Calculated properties

Crystal; Symmetry; System; Functional; Remark; Result; observed
W3Ta2TiN6; P3m1; -; PBEsol+DMFT; -; "largest lasting moment of a d shell in the paramagnet 0.113 μB; largest instantaneous moment of a d shell 1.424 μB; mass enhancement of the quasiparticles 1.042"; -
PdPtAl2; P4/mmm; -; PET-OMat-S (machine-learned potential); -; lowest optical phonon at the zone centre (negative if imaginary) 69.38 cm⁻¹; -
GaPt2TiSr; I-4m2; (001) in-plane biaxial strain of -1.5%; r²SCAN-L; -; volume 20 Å³/atom; -
AgBiF4; P4/mmm; -; DFT (PBEsol); without LO-TO splitting; highest zone-center phonon 362 cm-1; -
InNiPdSc; F-43m; -; BLYP; -; formation energy -0.6 eV/atom; -
TiSi2C3; P3m1; -; evGW0@r²SCAN; -; computed band gap 1.8 eV; -
Sc2InAlN4; R3m; -; r2SCAN meta-GGA; -; lowest optical phonon at the zone centre (negative if imaginary) 115.2 cm⁻¹; -
Hf2IrAl3; R-3m; -; MACE-MPA-0 (machine-learned potential); without LO-TO splitting; highest zone-center phonon 390 cm-1; -
RhTaO4; I41md; -; r2SCAN meta-GGA; -; "lowest optical phonon at the zone centre (negative if imaginary) 118.2 cm⁻¹; mean lattice thermal conductivity at 300 K 15.15 W/(m K); lattice thermal conductivity across the c axis at 300 K 14.66 W/(m K); lattice thermal conductivity along the c axis at 300 K 16.13 W/(m K); mean lattice thermal conductivity at 300 K with a single isotope of each element 15.16 W/(m K)"; -
CuNiSr2; Amm2; -; MACE-MPA-0 (machine-learned potential); -; "shear modulus (Hill average) 16.95 GPa; Young's modulus (Hill average) 42.01 GPa; Poisson's ratio (Hill average) 0.239; longitudinal speed of sound in a polycrystal 3.326 km/s; transverse speed of sound in a polycrystal 1.947 km/s; elastic Debye temperature 212.6 K"; -
V8SiGe3; P422; -; DFT (PBEsol); without LO-TO splitting; highest zone-center phonon 431 cm-1; -
InLiGeF6; P312; -; DFT (PBEsol); -; computed band gap 3.5 eV; -
AuRb2H5; I4mm; (001) in-plane biaxial strain of +1.2%; HISS+SOC; -; lowest optical phonon at the zone centre (negative if imaginary) 61.46 cm⁻¹; -
SrIrZn; Imma; -; HSE06 hybrid DFT; doubtful: it includes the strain energy of another functional's geometry; formation energy -0.3 eV/atom; -
InScN2; Pmmn; uniaxial [001] strain of -2%; DD-r²SCANH; -; computed band gap 3.0 eV; -
ZrO2 (zirconia); P42/nmc; -; rMS-RPBEl; -; volume 12 Å³/atom; volume 11.16 Å³/atom (diffraction)
Al4Rh2Ru; Cmmm; -; HSE06 hybrid DFT; -; density of states within about 0.2 eV of the Fermi level 0.271 states/eV per atom; -
Y2S2Se; Immm; -; DFT (PBEsol); -; "shear modulus (Hill average) 26.14 GPa; Young's modulus (Hill average) 67.51 GPa; Poisson's ratio (Hill average) 0.291; longitudinal speed of sound in a polycrystal 4.719 km/s; transverse speed of sound in a polycrystal 2.560 km/s"; -
Ag2AsS3; Imm2; -; DFT (PBEsol); -; longest distance from As to its first shell of neighbours 2.376 Å; -
Zn2HgMg2Se5; R3m; -; HSE06 hybrid DFT; -; "lattice constant a 4.163 Å; lattice constant c 51.27 Å; density 5.016 g/cm³; mean distance to the nearest neighbour 2.529 Å"; -
In2GaBSb2As2; Pmm2; on the lattice of In2GaBSb2P2; HSE06 hybrid DFT; -; computed band gap 0.0 eV; -
Pd2Ta3HfSb6; Fmm2; -; r²SCAN+SOC; -; computed band gap 0.0 eV; -
V2TiSiC4; P3m1; +1.5% uniaxial strain along [0001]; MACE-MPA-0 (machine-learned potential); -; "energy relative to the unstrained cell 1.457 meV/atom; uniaxial stress, positive in tension 2.701 GPa"; -
Ga4As3Bi; Amm2; -; AM05; -; formation energy -0.2 eV/atom; -